First-principles data

Q: What does PET-OMat-S (machine-learned potential) give for rhombohedral scandium vanadium arsenide ScVAs₂ [R-3m]?
A: The volume is 18.2 A^3/atom.

Task: estimate the PBEsol result for orthorhombic niobium molybdenum titanium silicide NbMoTi₂Si₄ [Pmm2].
Answer: volume 14.6 A^3/atom

Q: What does LDA give for rhombohedral yttrium indium nitride Y₃InN₄ [R-3m]?
A: The volume is 13.5 A^3/atom.

Task: estimate the GFN1-xTB (tight binding) result for monoclinic GeN₈Si₅ [Pm] (-3% biaxial strain in the (001) plane).
Answer: volume 11.2 A^3/atom

Q: What does PET-OMAD-S (machine-learned potential) give for orthorhombic Ag-Ga-Sn compound Ag₃Ga₃Sn₂ [Pmm2]?
A: The volume is 19.5 A^3/atom.

Task: estimate the PBEsol result for Sn7Si [Cm] (-1.5% biaxial strain in the (001) plane).
Answer: volume 32.1 A^3/atom

Task: estimate the MACE-MPA-0 (machine-learned potential) result for KNa2LiO2 [I4mm].
Answer: volume 17.3 A^3/atom

Q: What does GFN1-xTB (tight binding) give for trigonal SSeW [P3m1] (+0.8% biaxial strain in the (0001) plane)?
A: The volume is 18.1 A^3/atom.

Q: What does PET-OMat-S (machine-learned potential) give for rhombohedral Br₃I₃K₂S [R3m]?
A: The volume is 37.0 A^3/atom.

Task: estimate the PET-OMat-S (machine-learned potential) result for rhombohedral AsHgSe₂ [R-3m].
Answer: volume 23.9 A^3/atom

Q: What does PBEsol give for tetragonal cobalt palladium silicide Co₂Pd₃Si₁₀ [I4/mmm] (-0.8% biaxial strain in the (001) plane)?
A: The volume is 14.3 A^3/atom.

Task: estimate the PET-MAD-S 1.6 (machine-learned potential) result for tetragonal HgMg₂SeTe₂ [I-4m2] (+2.4% biaxial strain in the (001) plane).
Answer: volume 32.1 A^3/atom

Q: What does r²SCAN+D3(BJ) give for orthorhombic Mo₂S₃Te [Pmn2₁]?
A: The volume is 19.8 A^3/atom.

Q: What does PBE+D3(BJ) give for trigonal NbS₃SeW [P3m1] (-2.4% biaxial strain in the (0001) plane)?
A: The volume is 17.7 A^3/atom.

Q: What does SevenNet-l3i5 (machine-learned potential) give for hcp elemental lithium?
A: The volume is 20.1 A^3/atom.
Experimentally, Li (P63/mmc) has a volume of 21.34 Å³/atom (78 K, diffraction).

Task: estimate the rigid-ion Morse (force field) result for rhombohedral magnesium zinc oxide Mg₂Zn₃O₅ [R3m] (-1% uniaxial strain along [0001]).
Answer: volume 11.8 A^3/atom